Simulation summary

Calculations on HfSiO4 (P21) (-3% biaxial strain in the (001) plane) with DFT-r2SCAN yield a volume of 19 Å³ per atom. In the lab, unstrained HfSiO4 (I41/amd) shows a volume of 10.73 Å³/atom (diffraction).
Calculations on B2 YRh (Pm-3m) with DFT (LDA) yield a volume of 19 Å³ per atom. Experiment gives it a volume of 19.77 Å³/atom (diffraction).
With optB88-vdW, we obtain for MnNiTe2 (R-3m) (remark: doubtful) a volume of 21 Å³ per atom.
With PET-OMat-S+D3(BJ) (machine-learned potential), we obtain for In2GaSb3 (P3m1) a volume of 33 Å³ per atom.